With DFT (LDA), we obtain for ordered Ge₀.₃Si₀.₇ (Cm) ((100) in-plane biaxial strain of -1%) a CBM effective mass of 0.27 m_0.

Calculations on CuO (P4₂/mmc) (uniaxially strained by -1.2% along [001]) with DFT (LDA) yield an average volume per atom of 10.5 Å³/atom. In experiments on unstrained CuO (C2/c), the volume is 10.13 Å³/atom (diffraction).

Calculations on Al₂InAsSb₂ (I4̄m2) with PET-MAD-S 1.6 (machine-learned potential) yield a Hill shear modulus of 27.29 GPa, an E_Hill of 69.78 GPa, a second-order elastic constant C11 of 94.22 GPa, a second-order elastic constant C12 of 23.68 GPa, a second-order elastic constant C13 of 40.05 GPa and a second-order elastic constant C33 of 76.67 GPa.

With DFT-r2SCAN, we obtain for rutile (TiO₂) a ΔE (vs. P3121 phase) of -140.8 meV atom⁻¹.